Cs2HgSn3Se8 (P2_12_12_1, #19) by AM05 => atomic volume 36.6 Å³ per atom; vs lab value: volume 33.20 Å³/atom (293 K, diffraction)
Ba3ThSe7 (Imm2, #44) by HSE06+D3 => lattice parameter a 5.736 angstrom, lattice constant b 12.283 angstrom, unit-cell edge length c 9.414 angstrom
Zn3P2S8 (P-4n2), on the r2SCAN structure by G0W0@r2SCAN, plus r2SCAN's shift by spin-orbit coupling => theoretical Eg (direct) 4.12 eV; vs lab value: band gap 3.12 eV (optical)
EuAuSb (P63/mmc) by B3LYP (remark: in its own antiferromagnetic order) => net spin moment 0.00 Bohr magnetons per atom; vs lab value: saturation moment per atom 2.273 μB (single crystal, in a saturating field, in the basal plane, Isothermal magnetization at 2 K)
CoCO3 (R-3c) by HSE06 => formation energy from the elements -1.53 eV per atom; vs lab value: formation enthalpy -723 kJ/mol
Sr3Cu2Sc2O5S2 (I4/mmm, #139), geometry optimized with r2SCAN by DD-r2SCANH with spin-orbit coupling => theoretical Eg (direct) 3.74 eV; vs lab value: band gap 3.11 eV (powder, diffuse reflectance)
wurtzite-derived Zn2PN3 by HSE06+D3 => lattice parameter a 9.276 angstrom, lattice constant b 5.413 angstrom, unit-cell edge length c 4.883 angstrom; vs lab value: a = 9.418, b = 5.44, c = 4.948 Å (powder X-ray diffraction, on the paper's own axes)
Ce3Al (P6_3/mmc, #194) by rVV10 => lattice parameter a 6.814 angstrom, unit-cell edge length c 5.309 angstrom; vs lab value: a = 7, c = 5.42 Å (polycrystal, X-ray diffraction)